| Compound | Symmetry | Case | Theory | Remark | Result | experimental value |
|---|---|---|---|---|---|---|
| ScZrBi | P4/nmm | - | WC | - | cell volume per atom 23.8 A^3/atom | - |
| RbFeO$_{6}$I | P312 | - | BLYP | - | maximum spin magnetic moment on a single atom 1.655 Bohr magnetons | - |
| Hf4MgN2O | P-6m2 | - | PBEsol | - | electronic density of states near the Fermi level (within about 0.2 eV) 0.305 states/eV per atom | - |
| RuAgCu$_{2}$ | P2/m | at the lattice parameters of NiAgCu$_{2}$ | PBEsol | - | electronic density of states near the Fermi level (within about 0.2 eV) 0.673 states/eV per atom; mean magnitude of the group velocity on the Fermi surface 3.784 10⁵ m/s | - |
| Pb$_{3}$SnS$_{4}$ | Cmmm | - | PBE0 | - | calculated band gap E$_{g}$ 1.09 eV | - |
| ordered Hf$_{0.5}$Zr$_{1.5}$NiGeSi | Cm | external pressure of 2.5 GPa | PET-OMat-S (machine-learned potential) | - | cell volume per atom 16.1 A^3/atom | - |
| ordered Mg$_{0.2}$Cd$_{0.4}$Hg$_{0.4}$S | R3m | external pressure of 2 GPa | r2SCAN | - | length of lattice vector a 4.104 angstrom; c-axis length 50.11 angstrom; crystal density 5.524 g cm⁻³; mean nearest-neighbour (NN) spacing 2.496 angstrom; shortest center-to-vertex distance in the Mg coordination polyhedron 2.419 angstrom; longest Mg bond length in the first coordination shell 2.458 angstrom | - |
| C22H18O2 | P-1 | at 1 GPa | rVV10 | doubtful | hole effective mass m$_{h}$* harmonically averaged over directions 3.372 m_e | - |
| Ge2SiC | R3m | - | AM05 | - | electronic density of states near the Fermi level (within about 0.2 eV) 0.165 states/eV per atom | - |
| Nb$_{2}$WMo$_{6}$ | C2/m | - | r2SCAN | - | electronic density of states near the Fermi level (within about 0.2 eV) 0.474 states/eV per atom | - |
| CrIr$_{2}$Te$_{4}$ | C2/m | - | HSE06 | - | calculated band gap E$_{g}$ 0.00 eV | - |
| LiLuS$_{2}$ | R$\bar{3}$m | (0001)-plane biaxial strain: -4.5%, cell clamped out of plane | DD-r²SCANH | - | calculated band gap E$_{g}$ 2.94 eV | - |
| Au$_{3}$Cu | Pmmn | - | r2SCAN | - | electronic density of states near the Fermi level (within about 0.2 eV) 0.294 states/eV per atom; arithmetic mean of the Voigt and Reuss shear moduli 20.40 GPa; E$_{VRH}$ 58.59 GPa; ν (Hill average) 0.436; longitudinal wave speed c$_{L}$ in a polycrystal 3.271 km/s; polycrystalline shear wave velocity 1.102 km/s | - |
| LaNiO6Br | P312 | - | PBEsol+DMFT | not the ground state | largest persistent d-electron local moment in the paramagnet 1.847 Bohr magnetons; largest instantaneous d-shell moment m$_{inst}$ 1.898 Bohr magnetons | - |
| Zr$_{4}$GaB | P4/mcc | external pressure of 2.5 GPa | optPBE-vdW | - | cell volume per atom 18.2 A^3/atom | - |
| carbon (C) | Fd$\bar{3}$m | - | LDA | - | calculated band gap E$_{g}$ 4.25 eV | band gap = 5.5 eV (diamond) |